Computed values

Formula  Symmetry  Case  Method  Calculated band gap [eV]  experiment
lead selenide  P6_3/mmc, No. 194  -  DFT-PBE  1.18  PbSe (Fm-3m): band gap = 0.26 eV (295 K, optical absorption edge)
Hf2InS3  P-3m1, No. 164  -  DFT-PBE  0.00  -
O2SeSrW  P4/mmm, No. 123  -  PW91  0.00  -
BAs  F-43m  on the lattice of BP  HSEsol  1.63  unstrained BAs (cubic (zinc blende), F-43m): band gap = 1.82 eV (single crystal, 300 K, UV-visible absorption)
8H-silicon carbide  P6_3mc, No. 186  ε_biax = +3% in the (10-10) plane  GFN1-xTB (tight binding)  1.93  unstrained SiC (8H, P63mc): band gap = 2.86 eV (indirect, exciton gap)
In2N5Sc2Y  Immm, No. 71  ε_biax = +0.8% in the (001) plane  HSEsol  1.92  -
ferroelectric LiTaO3  R3c  -2.4% biaxial strain in the (11-20) plane  HSE06@PBE  5.86  unstrained LiTaO3 (R3c): band gap = 4.8 eV
Co3Pt4Sn4  P3m1, No. 156  -  DFT (LDA)  0.00  -
hafnium silicate  Cmmm, No. 65  -  GW (G₀W₀@PBE)  3.76  HfSiO4 (amorphous): band gap = 6.0 eV
Zr2TiN3  P21/m  +1% biaxial strain in the (010) plane  DFT-PBEsol  0.00  -
Hf2NbO6  P-3m1, No. 164  ε_[0001] = -3.6%, uniaxial  PW91  0.00  -
cubic tungsten(VI) oxide  -  -  HSE06@PBE  2.14  WO3 (monoclinic): band gap = 2.6 eV (approximate value)
AlB7N8  Cm, No. 8  -  PBE+D3  1.72  -
ordered In0.25Ga0.25Al0.5P  Cm, No. 8  -4.5% (001) biaxial strain, out-of-plane dimension fixed  SCAN  1.29  -
ordered Mg0.25Cd0.25Zn0.5O  Pm, No. 6  -  rSCAN  1.23  -
NbP3Ta2  P-62c, No. 190  -  DFT-PBE  0.00  -
ordered InSe0.25S0.75  P-3m1, No. 164  ε_biax = +2% in the (0001) plane  HSE06@PBE  1.04  -
CsO6Te2  R-3m, No. 166  ε_biax = +1% in the (11-20) plane  DFT-PBEsol  0.46  unstrained CsO6Te2 (R-3m): band gap = 1.36 eV (powder, diffuse reflectance)
ordered LiGa0.5Al0.5O2  C2/m, No. 12  -  DFT-PBEsol  4.74  -
trimolybdenum phosphide  I-42m, No. 121  -3.6% (001) biaxial strain, out-of-plane dimension fixed  DFT-r2SCAN  0.00  unstrained Mo3P (I-42m): band gap = 0 eV (a metal, no gap)
CrHfN4Ti2  Pmmm, No. 47  ε_biax = +2% in the (001) plane  rSCAN  0.00  -
potassium stannate  Pnma, No. 62  ε_biax = +4.5% in the (100) plane  DFT-PBEsol  2.23  -
ordered W0.25Mo0.75O3  Pm, No. 6  under +2.25% shear between [100] and [001]  rev-vdW-DF2  1.37  -
InGaTe2  P-6m2  -  PBE+D3(BJ)  0.19  -
In3Ga2P3As2  Imm2  -  DFT (LDA)  0.33  -
ordered Sn0.5Ge0.5Te  -  two-dimensional crystal  HSEsol  0.96  -
ordered Hf0.25Zr0.5Ti0.25O2  I-4, No. 82  ε_[001] = +2%, uniaxial  DFT-PBE  3.42  -
ordered Hf0.5Ti0.5O2  Pc, No. 7  -  DFT-HSE06  4.54  Hf0.5Ti0.5O2 (orthorhombic, Pbcn): optical gap = 3.42 eV (film, annealed, indirect allowed transition, XPS Hf:Ti 0.38:0.62, optical absorption)
ordered In0.5Sc0.25Al0.25N  Cm, No. 8  -  PBEsol0  3.02  -
Cd3O10Se3  P2_1, No. 4  ε_biax = -3% in the (010) plane  DFT-PBEsol  3.18  unstrained Cd3O10Se3 (P21): band gap = 4.39 eV (298 K, UV-vis diffuse reflectance)
Ba2SrHf3O9  P4mm  on the lattice of Ba2SrTi3O9  rSCAN  4.37  -
BO4Sb  I4_1/amd, No. 141  -  DFT (LDA)  1.13  -